DFT results

According to MACE-MPA-0 (machine-learned potential), hcp Cu in P63/mmc (+1% biaxial strain in the (11-20) plane) has a V/N of 12.2 Å^3/atom. Measurements on unstrained Cu (Fm-3m) find a volume of 11.81 Å³/atom (diffraction).
According to SevenNet-0+D3(BJ) (machine-learned potential), Al4As3Sb in Cm ((010)-plane biaxial strain: +3%) has a V/N of 25.0 Å^3/atom.
According to PET-MAD-S 1.6 (machine-learned potential), Sn5Ge2Si3 in R3m has a V/N of 28.0 Å^3/atom.
According to rev-vdW-DF2, PdSeS in Pca21 ((001)-plane biaxial strain: +1.6%) has a V/N of 19.9 Å^3/atom.
According to r2SCAN meta-GGA, Si2CGe in I-42d ((001)-plane biaxial strain: -1%) has a V/N of 14.7 Å^3/atom.
At the DFT-LDA level, PbSbAsO6 in P312 ((0001)-plane biaxial strain: +2.4%) shows a V/N of 13.6 Å^3/atom.
According to DFT (PBEsol), VTi2HfSi4 in Pmm2 (at 8 gigapascals) has a V/N of 14.0 Å^3/atom.
At the PET-OMat-S+D3(BJ) (machine-learned potential) level, zinc silicon nitride (ZnSiN2) in R3m ((0001)-plane biaxial strain: +1.2%) shows a V/N of 10.7 Å^3/atom.
At the r2SCAN meta-GGA level, YGaN2 in R-3m shows a V/N of 12.0 Å^3/atom.
According to CHGNet 0.3.0 (machine-learned potential), FePdCo2 in I4/mmm (-2.4% biaxial strain in the (001) plane) has a V/N of 12.3 Å^3/atom.
At the PET-OMat-S (machine-learned potential) level, smithsonite (zinc carbonate) in R-3c ((10-10)-plane biaxial strain: -1.5%) shows a V/N of 9.6 Å^3/atom. Measurements on unstrained ZnCO3 (R-3c) find a volume of 9.39 Å³/atom (diffraction).
According to DFT (PBEsol), Ta3AlC4 in Cmmm has a V/N of 10.6 Å^3/atom.
At the GFN1-xTB (tight binding) level, Ga3InAs4 in Amm2 shows a V/N of 24.3 Å^3/atom.
According to PET-MAD-S 1.6 (machine-learned potential), MoSeTe in Pmn21 has a V/N of 21.7 Å^3/atom.
According to SevenNet-l3i5 (machine-learned potential), β-silicon nitride (uniaxial strain ∥ [0001]: -1.6%) has a V/N of 10.5 Å^3/atom. In the lab, unstrained Si3N4 (P63/m) shows a volume of 10.39 Å³/atom (200 K, diffraction).
At the DFT (PBEsol) level, Al9CuAg2 in P4/mmm ((001)-plane biaxial strain: +0.8%) shows a V/N of 16.1 Å^3/atom.
According to DFT-LDA, GaCa3 in Fm-3m (at 4 gigapascals) has a V/N of 25.1 Å^3/atom.
At the DFT (PBE) level, InGaAsSb in P3m1 shows a V/N of 30.0 Å^3/atom.
At the DFT-LDA level, Zr2BiKO6 in I-42m (at 4.5 gigapascals) shows a V/N of 12.9 Å^3/atom.
According to r2SCAN meta-GGA, CsCl-type CsBr in Pm-3m has a V/N of 40.5 Å^3/atom.
According to DFT (PBE), lead iron tantalate (Pb2FeTaO6) in P4/mmm has a V/N of 13.2 Å^3/atom.
At the PBE+D3 level, L12 LaTl3 in Pm-3m shows a V/N of 28.1 Å^3/atom.
According to PET-OMAD-S (machine-learned potential), tungsten dioxide (WO2) in Pa-3 has a V/N of 10.1 Å^3/atom. Measurements on WO2 (P21/c) find a volume of 11.09 Å³/atom (diffraction).
According to Tersoff (force field), GeSi3 in Pmn21 ((001)-plane biaxial strain: +1.5%) has a V/N of 21.0 Å^3/atom.
According to MACE-MPA-0 (machine-learned potential), defect chalcopyrite Al2CdTe4 has a V/N of 34.1 Å^3/atom.
At the optB88-vdW level, antimony telluride (Sb2Te3) in R-3m ((0001)-plane biaxial strain: +1%) shows a V/N of 34.7 Å^3/atom. Experiment gives unstrained Sb2Te3 (R-3m) a volume of 31.24 Å³/atom (diffraction).
At the DFT (PBEsol) level, Mg5ZnS6 in C2/m shows a V/N of 17.1 Å^3/atom.
According to rigid-ion Morse (force field), Sc2O3 in R-3c has a V/N of 11.7 Å^3/atom. When Sc2O3 (Ia-3) is measured, the volume is 11.80 Å³/atom (diffraction).
At the PET-OMat-S+D3(BJ) (machine-learned potential) level, AlB5N6 in P-62m (uniaxial strain ∥ [1-100]: -1.5%) shows a V/N of 9.3 Å^3/atom.
According to r2SCAN meta-GGA, AlInO3 in Pm-3m has a V/N of 9.9 Å^3/atom.
At the r2SCAN meta-GGA level, beta-potassium carbonate in C2/c (uniaxial strain ∥ [010]: +0.5%) shows a V/N of 15.5 Å^3/atom. Measurements on unstrained K2CO3 (P21/c) find a volume of 15.66 Å³/atom (diffraction).
At the DFT (PBEsol) level, zirconia (ZrO2) in P42/nmc ((001)-plane biaxial strain: -0.5%) shows a V/N of 11.0 Å^3/atom. Measurements on unstrained ZrO2 (P42/nmc) find a volume of 11.13 Å³/atom (diffraction).